Computed values

Calculations on NiO$_6$Rb$_3$ (space group P$\bar{1}$) with r²SCAN+U yield an energy of formation of -1.1 eV per atom.
Calculations on AsSSe (space group P3$_1$21) with r2SCAN yield a net moment of 0.0 μB per atom.
Calculations on Rb2LiYP2 (space group P-4m2) with r²SCANh yield a volume of 29 Å³ per atom.
With r2SCAN, we obtain for BiFePd$_6$ (space group Fm$\bar{3}$m) a volume of 16 Å³ per atom.
Calculations on CoF$_6$LiNi (space group Cmmm) with r²SCAN+U yield a largest atomic moment of 3.12 μB, a magnetisation of 0.24 T and a lead of parallel spins over the best other order of -42 meV per magnetic atom.
Calculations on CsScHfO4 (space group P21/m) with r2SCAN yield an energy of formation of -3.4 eV per atom.
With r²SCAN+rVV10, we obtain for Br$_6$Hf$_5$Se$_8$Tl$_2$ (space group P$\bar{3}$) an energy of formation of -1.5 eV per atom.
With r2SCAN, we obtain for AlWO4 (space group Pmmm) an energy of formation of -2.5 eV per atom.
With PBE, we obtain for BaKS$_4$V (space group P2$_1$/m) a volume of 30 Å³ per atom.
With r2SCAN, we obtain for Be3Al2P4 (space group I-42m) an energy of formation of -0.5 eV per atom.
As measured, MnO3Sr (4H hexagonal perovskite, P63/mmc) has a band gap of 2.5 eV (film, UV-Vis transmission). With r²SCAN+U, we obtain for MnO$_3$Sr (space group Pnma) a calculated least direct gap of 2.99 eV.
With r²SCAN+rVV10, we obtain for ITl (space group I4$_1$md) a net moment of 0.0 μB per atom.
Calculations on CdMoO3(SO4) (space group P21) with r2SCAN yield a volume of 17 Å³ per atom.
With HSEsol, we obtain for CdNaRbTe$_2$ (space group I$\bar{4}$m2) a calculated band gap of 1.8 eV.
Calculations on Mg8Mn2Si5 (space group I4/m) with r²SCAN+rVV10 yield a density of 2.44 g/cm³, an energy above competing phases of 80 meV/atom and a cohesive energy of 3.19 eV/atom.
With r2SCAN, we obtain for Hf$_2$Pt$_3$ (space group I4/mmm) a bulk modulus of 201 GPa.